{"compound": "Ba4N2HBr", "space_group": "R-3m", "system": "-1.5% biaxial strain in the (0001) plane", "method": "GGA-PBEsol", "remark": "without LO-TO splitting", "ω_max(Γ) [cm⁻¹]": 734}
{"compound": "L12 SnPd3", "space_group": "Pm-3m, cubic", "system": "+2.4% biaxial strain in the (001) plane", "method": "PET-OMat-S (machine-learned potential)", "average volume per atom [A^3/atom]": 16.8, "experiment": "unstrained SnPd3 (Pm-3m): volume = 15.71 Å³/atom (diffraction)"}
{"compound": "tetragonal Al2ZnY3", "space_group": "P4/mmm, tetragonal", "method": "r²SCAN", "DOS near EF (about ±0.2 eV) [states/eV per atom]": 0.450, "direction-averaged Drude plasma frequency [eV]": 3.329, "Drude ħω_p (ab-plane component) [eV]": 3.534, "ħω_p,c [eV]": 2.874, "orientationally averaged ρλ figure of merit [10⁻¹⁶ Ω m²]": 22.99, "basal-plane resistivity scaling figure of merit (ρ0λ) [10⁻¹⁶ Ω m²]": 20.28}
{"compound": "Al2BP2As", "space_group": "P3m1", "system": "-1.5% biaxial strain in the (10-10) plane", "method": "rMS-RPBEl", "elastic strain energy [meV per atom]": 5.724, "⟨σ∥⟩ (tension positive) [GPa]": -3.298}
{"compound": "triclinic AlSeCl7", "space_group": "P1, triclinic", "system": "at 4 GPa", "method": "MACE-MPA-0+D3(BJ) (machine-learned potential)", "remark": "without LO-TO splitting", "ω_max(Γ) [cm⁻¹]": 530}
{"compound": "hexagonal AuKCl2", "space_group": "P6_3/mmc, hexagonal", "method": "GGA-PBEsol", "calculated minimum vertical band gap [eV]": 3.567}
{"compound": "trigonal Ti5ZrO3", "space_group": "P31m, trigonal", "method": "LDA", "average volume per atom [A^3/atom]": 12.3}
{"compound": "orthorhombic TaSiP2", "space_group": "Amm2, orthorhombic", "method": "BEEF-vdW", "average volume per atom [A^3/atom]": 15.7}